Simulation summary

Formula & Symmetry & System & experiment & Functional & Volume per atom [A^3/atom] \\
\hline
VMnFeSn intermetallic & F-43m, no. 216 & - & - & HSE06 & 13 \\
α-GeTe & R3m & -0.5% uniaxial strain along [1-100] & unstrained GeTe (Fm-3m): volume = 27.16 Å³/atom (diffraction) & WC & 26 \\